{"formula": "PbSnO3", "sg": "Pm-3m", "case": "on the lattice of PbTiO3", "measured": "unstrained PbSnO3 (Fd-3m): band gap 2.8 eV (powder, UV-vis diffuse reflectance)", "xc": "DFT (PBEsol)", "computed band gap [eV]": 2.84}
{"formula": "Ni3Pd", "sg": "C2/m, monoclinic", "xc": "DFT (PBEsol)", "mean distance from the Ni site to its 12 nearest neighbours [Å]": 2.531}
{"formula": "Ca2SnO4", "sg": "Pbam", "case": "+3.6% shear strain between [100] and [010]", "measured": "unstrained Ca2SnO4 (Pbam): band gap 5.05 eV", "xc": "DFT (PBE)", "computed smallest direct gap [eV]": 2.961}
{"formula": "Y4HfZrSi2O14", "sg": "Cm", "xc": "DFT (PBEsol)", "remark": "doubtful: it includes the strain energy of another functional's geometry", "energy of formation [eV per atom]": -3.42}
{"formula": "PbGeC2", "sg": "P-4m2, tetragonal", "case": "+2% uniaxial strain along [110]", "xc": "DFT (PBEsol)", "lattice constant a [Å]": 3.474, "lattice constant c [Å]": 4.946, "density [g/cm³]": 8.457, "mean distance to the nearest neighbour [Å]": 2.082, "shortest distance from Pb to its first shell of neighbours [Å]": 2.249, "longest distance from Pb to its first shell of neighbours [Å]": 2.249}
{"formula": "V4MoAs3", "sg": "I4/mcm, tetragonal", "xc": "DFT (PBE)", "lattice constant a [Å]": 9.471, "lattice constant c [Å]": 5.095}
{"formula": "Ba2ScTaO6", "sg": "Pmm2", "case": "-3% biaxial strain in the (010) plane, other dimensions held", "xc": "DFT (PBE)", "mean electron mass [electron masses]": 0.43}
{"formula": "GaP", "sg": "P63mc", "case": "at 10 GPa", "measured": "GaP (P63mc): band gap 2.19 eV (nanostructure, film, 10 K, photoluminescence excitation)", "xc": "PBE0@PBE", "computed band gap [eV]": 2.67}
{"formula": "silicon carbide", "sg": "P3m1, trigonal", "case": "+2% uniaxial strain along [0001]", "measured": "unstrained SiC (phase not stated): electron mass 0.6 m_e (mean value)", "xc": "r2SCAN meta-GGA", "mean electron mass [electron masses]": 0.35}
{"formula": "ZrSnTe4", "case": "sheet", "xc": "r2SCAN meta-GGA", "remark": "without LO-TO splitting", "top optical phonon [cm⁻¹]": 195}
{"formula": "In2AlP2As", "sg": "I-4m2, tetragonal", "xc": "DFT (PBEsol)", "computed smallest direct gap [eV]": 0.853}
{"formula": "rocksalt lead telluride", "sg": "Fm-3m, cubic", "case": "-1% biaxial strain in the (001) plane", "xc": "DFT (PBEsol)", "lowest optical phonon at the zone centre (negative if imaginary) [cm⁻¹]": 43.48}
{"formula": "Al6P3As2Sb", "sg": "C2", "case": "+2.4% shear strain between [010] and [001]", "xc": "HSE06@PBE", "computed band gap [eV]": 1.53}
{"formula": "cubic potassium bismuthide", "measured": "K3Bi (P63/mmc): volume 45.17 Å³/atom (diffraction)", "xc": "DFT (PBE)", "volume [Å³ per atom]": 40.8}
{"formula": "SnGe3Te4", "sg": "R3m, rhombohedral", "xc": "r2SCAN meta-GGA", "volume [Å³ per atom]": 29.6}
{"formula": "In2Ga3P4As", "sg": "Imm2, orthorhombic", "xc": "DFT (PBE)", "computed band gap [eV]": 0.64}
{"formula": "MgAg2SiTe4", "sg": "I-4, tetragonal", "xc": "DFT (PBEsol)", "lattice constant a [Å]": 6.282, "lattice constant c [Å]": 12.31, "density [g/cm³]": 5.321, "mean distance to the nearest neighbour [Å]": 2.623}
{"formula": "Si2CGe", "sg": "I-42d, tetragonal", "case": "+1% biaxial strain in the (001) plane", "xc": "r2SCAN meta-GGA", "volume [Å³ per atom]": 15.1}
{"formula": "CdZn3Te4", "sg": "Amm2, orthorhombic", "case": "+0.8% uniaxial strain along [001]", "xc": "HSE06@PBE", "computed band gap [eV]": 1.60}
{"formula": "Zn3SSe2", "sg": "Cmc21", "case": "-1.5% biaxial strain in the (100) plane", "xc": "HSE06@PBE", "computed band gap [eV]": 2.72}
{"formula": "SrAs2O6", "sg": "P-31m", "case": "at 8 GPa", "xc": "DFT-LDA", "lowest optical phonon at the zone centre (negative if imaginary) [cm⁻¹]": 157.1}
{"formula": "Hg2TeS", "sg": "P4/mmm", "case": "at 1 GPa", "xc": "DFT (PBEsol)", "volume [Å³ per atom]": 23.7}
{"formula": "TiCoIrAl", "sg": "Pmmm, orthorhombic", "case": "+2% biaxial strain in the (010) plane, other dimensions held", "xc": "DFT (PBE)", "computed band gap [eV]": 0.00}
{"formula": "HfGeSi4N8", "sg": "F-43m", "xc": "revPBE", "computed smallest direct gap [eV]": 3.310}
{"formula": "wurtzite AlAs", "sg": "P63mc", "measured": "AlAs (F-43m): formation enthalpy -27.8 kcal/mol (298 K)", "xc": "DFT (PBEsol)", "energy of formation [eV per atom]": -0.43}
{"formula": "Ga3Al2As3Sb2", "sg": "I-4m2, tetragonal", "xc": "DFT (PBE)", "lowest optical phonon at the zone centre (negative if imaginary) [cm⁻¹]": 50.82}
{"formula": "rutile-type zinc fluoride", "xc": "DFT (PBE)", "remark": "doubtful", "hole mass (harmonic mean over directions) [m_e]": 3.414}
{"formula": "WMo2S6", "sg": "Cm, monoclinic", "case": "-0.75% uniaxial strain along [010]", "xc": "GFN1-xTB (tight binding)", "remark": "doubtful: it relaxed to a cell whose proportions differ from the given one's by over 8%", "energy relative to the unstrained cell [meV/atom]": 0.477, "uniaxial stress, positive in tension [GPa]": -1.210}
{"formula": "iron(II) bromide", "case": "2D sheet, +2% biaxial strain in its plane", "xc": "DFT (PBEsol)", "lowest optical phonon at the zone centre (negative if imaginary) [cm⁻¹]": 91.14}
{"formula": "alpha-LiBi", "xc": "DFT (PBE)", "remark": "doubtful", "density of states within about 0.2 eV of the Fermi level [states/eV per atom]": 0.337}
{"formula": "Ga2AlAs3", "sg": "P3m1, trigonal", "case": "+2.4% biaxial strain in the (0001) plane", "xc": "DFT (PBEsol)", "lattice constant a [Å]": 4.092, "lattice constant c [Å]": 19.56, "density [g/cm³]": 4.580, "mean distance to the nearest neighbour [Å]": 2.470, "shortest distance from As to its first shell of neighbours [Å]": 2.467, "strain normal to the (0001) plane [%]": -0.945}
{"formula": "Mg5S4Se", "sg": "R3m, rhombohedral", "xc": "MACE-MPA-0 (machine-learned potential)", "bulk modulus [GPa]": 54}